| Formula | Space group | System | observed | Method | Remark | Computed smallest direct band-gap energy E_g,dir [eV] |
|---|---|---|---|---|---|---|
| braunite (Mn₇SiO₁₂) | - | - | - | B3LYP | - | 2.10 |
| A-type Pr2O3 | P-3m1 | on the r2SCAN structure | - | r2SCANh | 4f levels left out | 5.32 |
| orthorhombic strontium hafnate | Pnma, No. 62 | - | SrHfO3 (Pnma): band gap 6.1 eV (film, spectroscopic ellipsometry) | vdW-DF-cx | - | 4.22 |
| cubanite (Fe₂CuS₃) | Pnma, No. 62 | - | - | r2SCAN+D4 | - | 0.81 |
| rock-salt MnO | Fm-3m | - | - | r2SCAN0 | - | 4.93 |
| orthorhombic lithium thioindate (LiInS₂) | Pna2₁, No. 33 | - | band gap 3.57 eV (orthorhombic wurtzite-type (beta-NaFeO2 type), single crystal, 300 K, optical absorption edge) | PBE0 | - | 4.03 |
| tetragonal thallium monoselenide | - | on the r2SCAN+rVV10 structure | smallest direct gap 1.05 eV (along c, polarised optical measurement) | hybrid DFT (HSE06) | - | 1.07 |
| orthorhombic LuLa₃Se₆ | Pnnm, No. 58 | on the r2SCAN+rVV10 structure | band gap 1.26 eV (powder, diffuse reflectance) | LAK | - | 0.92 |
| orthorhombic ZnCs₂Ge₃Te₈ | P2₁2₁2₁, No. 19 | on the r2SCAN+rVV10 structure | band gap 1.07 eV (orthorhombic) | PBE0 | - | 1.79 |
| tetragonal bismuth copper oxyselenide (BiCuOSe) | P4/nmm, No. 129 | on the r2SCAN structure | - | PBE0 | - | 1.85 |
| triclinic potassium tetraborate (K₂B₄O₇) | P1̄, No. 2 | - | - | r2SCANh | - | 6.43 |
| X2-yttrium orthosilicate | C2/c, No. 15 | - | optical gap 6.69 eV (8 K) | r2SCAN0 | - | 7.59 |
| B1 rubidium chloride | - | on the r2SCAN+rVV10 structure | band gap 8.3 eV | HSE06 with spin-orbit coupling | - | 6.30 |
| alpha-Zn₂BaAs₂ | - | - | - | r2SCAN0 | - | 1.60 |
| skutterudite Ru₄CeP₁₂ | - | on the r2SCAN structure | optical gap 0.2 eV (filled skutterudite, optical) | LC-ωPBE | - | 3.54 |
| rock-salt silver chloride | - | on the r2SCAN structure | smallest direct gap 5.15 eV | CAM-B3LYP | - | 7.54 |
| hexagonal beryllium aluminum silicate (Be₃Al₂Si₆O₁₈) | P6/mcc, No. 192 | - | band gap 8.9 eV (single crystal, 300 K, estimate from VUV reflection and luminescence excitation spectra) | HSE06+D3 | - | 7.38 |
| monoclinic lithium trihydrogen selenite (Li(H₂SeO₃)(HSeO₃)) | Pc, No. 7 | - | optical gap 4.9 eV (single crystal, 293 K, optical absorption edge) | B3LYP | it relaxed far from the starting structure | 6.29 |
| tetragonal lanthanum copper oxysulfide (LaCuOS) | P4/nmm, No. 129 | on the r2SCAN structure | band gap 3.1 eV | DD-RSH-CAM with spin-orbit coupling | - | 3.53 |
| monoclinic lithium orthoborate (Li₃BO₃) | P2₁/c, No. 14 | - | - | r2SCAN+D4 | - | 6.20 |
| AlSb | F-43m | on the r2SCAN+rVV10 structure | smallest direct gap 2.32 eV (zincblende, 77 K, optical) | an optimally tuned hybrid with spin-orbit coupling | - | 2.20 |
| Tl2Te3 | Cc | on the r2SCAN+rVV10 structure | Tl2Te3 (C2/c): band gap 0.68 eV | LAK | - | 0.99 |
| stibnite-type bismuth sulfide | - | on the r2SCAN+rVV10 structure | Bi2S3 (Pnma): smallest direct gap 1.7 eV (electrodeposited film) | an optimally tuned hybrid with spin-orbit coupling | - | 1.46 |
| Co3Al2Si3O12 | Ia-3d | - | - | PBE+D3 | D3 may have made this false | 1.10 |
| rock-salt terbium nitride | - | - | - | HSE06+D3 | 4f levels left out | 1.04 |
| SrBi2Nb2O9 | Cmc21 | on the r2SCAN structure | band gap 3.43 eV (powder, UV-visible absorption edge) | r2SCAN0 | - | 4.65 |
| MgAl2O4 spinel | Fd-3m | on the r2SCAN structure | - | HISS | - | 8.38 |
| orthorhombic Sn₂Ga₂S₅ | Pna2₁, No. 33 | - | - | HSE06, corrected for spin-orbit coupling | - | 2.42 |
| NaCl-type potassium iodide | - | - | band gap 6.3 eV (rocksalt, 80 K, direct, Γ15(3/2)-Γ1 interband threshold, optical absorption) | hybrid DFT (HSE06) | - | 4.88 |
| alpha-aluminum oxyhydroxide | - | - | - | r2SCAN+rVV10 | - | 6.63 |
| monoclinic InKS₂ | C2/c, No. 15 | on the r2SCAN+rVV10 structure | - | LC-ωPBE | - | 8.25 |
| half-Heusler titanium cobalt antimonide | F4̄3m, No. 216 | - | - | PBE+U | - | 1.63 |